{"formula": "barium silicofluoride", "sg": "R3̄m", "xc": "HSE06", "mean atomic volume [Å^3/atom]": 13, "observed": "volume = 13.08 Å³/atom (diffraction)"}
{"formula": "YHSeS", "sg": "Pm", "xc": "vdW-DF3-opt1", "hole effective mass (harmonic mean over directions) [mₑ]": 0.549, "Hill shear modulus [GPa]": 17.23, "Hill-averaged Young's modulus [GPa]": 43.11, "maximum zone-centre vibrational frequency of the computational cell [1/cm]": 2502, "Hill-averaged Poisson ratio": 0.251}
{"formula": "AgCu₂Cl₄", "sg": "I4̄", "xc": "GFN1-xTB (tight binding)", "frequency of the lowest Γ-point optical mode (negative values denote imaginary frequencies) [1/cm]": 50.13}
{"formula": "Lu5YO9", "sg": "P31m", "xc": "HSE06", "calculated band gap [eV]": 5.6}
{"formula": "Mg4S5O3", "sg": "R3", "xc": "MACE-MPA-0+D3(BJ) (machine-learned potential)", "formation energy per atom [eV atom⁻¹]": -1.4}
{"formula": "ZnCd₂Al₂Se₆", "sg": "P1", "xc": "SevenNet-0 (machine-learned potential)", "transverse elastic wave velocity in the polycrystal [km s⁻¹]": 1.823, "Debye temperature from elastic constants [K]": 200.7}
{"formula": "SrCaSb₄", "sg": "P1̄", "case": "-0.5% (001) biaxial strain", "xc": "r2SCAN", "frequency of the lowest Γ-point optical mode (negative values denote imaginary frequencies) [1/cm]": 45.33}
{"formula": "InLaPt₄", "sg": "F4̄3m", "xc": "WC", "remark": "doubtful: it includes the strain energy of another functional's geometry", "formation energy per atom [eV atom⁻¹]": -0.8}
{"formula": "CsRbLi₄F₆", "sg": "Cmmm", "xc": "r2SCAN", "ε(0)": 9}
{"formula": "indium orthoniobate", "sg": "P2/c", "xc": "PBEsol", "frequency of the lowest Γ-point optical mode (negative values denote imaginary frequencies) [1/cm]": 115.1}
{"formula": "Ti₂CrFe", "sg": "Fm3̄m", "xc": "PBEsol", "magnetization M [μB/atom]": 0.4}
{"formula": "silver aluminum disulfide", "sg": "P3m1", "xc": "B1WC", "calculated band gap [eV]": 2.8, "observed": "AgAlS2 (I-42d): band gap = 3.13 eV (single crystal, room-temperature gap)"}
{"formula": "Ni₅Ag", "sg": "P4/mmm", "xc": "PBEsol", "mean atomic volume [Å^3/atom]": 11}
{"formula": "TaRhNiMn", "sg": "I4̄m2", "xc": "LDA", "magnetization M [μB/atom]": 0.0}
{"formula": "LiLuRuH₆", "sg": "F4̄3m", "xc": "HSEsol+SOC", "calculated direct band gap [eV]": 4.029}
{"formula": "Ti₅AlC₂", "sg": "P6̄m2", "case": "in the Zr₅AlC₂ lattice", "xc": "OFR2", "DOS within ~0.2 eV of E_F [states/eV per atom]": 0.850}
{"formula": "Al₅NP₃Sb", "sg": "Cm", "xc": "r2SCAN", "average nearest-neighbor distance around P (CN = 4) [Å]": 2.368}
{"formula": "Mo₂Ni", "sg": "I4/mcm", "xc": "PBEsol", "formation energy per atom [eV atom⁻¹]": 0.1}
{"formula": "Hf₂AlN", "sg": "R3̄m", "xc": "SevenNet-0 (machine-learned potential)", "remark": "without LO-TO splitting", "highest Γ-point phonon frequency [1/cm]": 417}
{"formula": "BeZnS₂", "sg": "Pmc2₁", "xc": "r2SCAN", "formation energy per atom [eV atom⁻¹]": -1.1}
{"formula": "orthorhombic silicon(IV) sulfide", "case": "ε_[100] = -1.5%, uniaxial", "xc": "LDA", "calculated band gap [eV]": 2.7}
{"formula": "MgCu₂SiS₂Se₂", "sg": "Fmm2", "xc": "HSE06", "bulk modulus B_0 [GPa]": 67}
{"formula": "Li₂Ga", "sg": "Cmcm", "case": "ε_[010] = +2%, uniaxial", "xc": "PBEsol", "remark": "without LO-TO splitting", "highest Γ-point phonon frequency [1/cm]": 418}
{"formula": "Br₂ICl", "sg": "C2/m", "case": "(001)-plane biaxial strain: +3%, cell clamped out of plane", "xc": "rVV10", "remark": "doubtful: it relaxed to a cell whose proportions differ from the given one's by over 8%", "calculated direct band gap [eV]": 0.954}